Calculated properties

r2SCAN+rVV10 gives NaBa2Te3 [No. 12] a mean atomic volume of 41.6 Å³ per atom. r2SCAN+U gives K2CrO3 [C2/c] (remark: the magnetic order is undecided) a net magnetization of 0.33 Bohr magnetons per atom. r2SCAN+rVV10 gives Mn2CrGe2N5 [No. 4] a crystal density of 5.44 g cm⁻³, a formation energy ΔE_cp relative to the most competing phases of 124 meV/atom and a cohesive energy per atom of 4.71 eV/atom. DFT-PBE gives Heusler Rh2MnSn [Fm-3m] a formation enthalpy of -0.40 eV/atom. DFT-PBE predicts that Tm2AlSi2 [No. 71] has a formation enthalpy of -0.71 eV/atom. optB86b-vdW predicts that NbBr4 [No. 12] has a mean atomic volume of 28.7 Å³ per atom. Experiment gives it a volume of 28.93 Å³/atom (298 K, diffraction). DFT-r2SCAN gives Li2CuAuO4 [No. 69] a crystal density of 6.22 g cm⁻³ and a cohesive energy per atom of 3.78 eV/atom. DFT-HSE06 gives PSI3 [No. 11] a computed bandgap of 1.58 eV. DFT-HSE06 gives LiPbH3 [Pm-3m] a computed bandgap of 0.09 eV. DFT-r2SCAN gives NaY(CO3)2 [No. 115] a formation enthalpy of -2.25 eV/atom. r2SCAN+rVV10 gives K2Ni3S4 [No. 69] a crystal density of 3.49 g cm⁻³, a formation energy ΔE_cp relative to the most competing phases of -56 meV/atom and a cohesive energy per atom of 4.07 eV/atom. constrained RPA (on PBEsol's bands without spin) predicts that BaCoO2 [P3121] has a Hubbard parameter U of the frontier d bands in the constrained random-phase approximation of 4.3 eV, a constrained-RPA Hund's rule coupling in the frontier d manifold of 0.47 eV, a U/W (cRPA, frontier d bands) of 2.19 and an ion-to-ion electron-transfer cost over the orbitals' spread due to hopping of 1.71. DFT-r2SCAN predicts that Li6CaHfO6 [No. 146] has a mean atomic volume of 10.2 Å³ per atom. r2SCAN+rVV10 gives MoI2Cl [Cmcm] a net magnetization of 0.00 Bohr magnetons per atom. r2SCAN+U gives Li3Co2Fe2O8 [No. 12] a computed E_g^dir of 2.10 eV. r2SCAN+U+rVV10 gives FeCl3 [No. 58] a net magnetization of 0.00 Bohr magnetons per atom.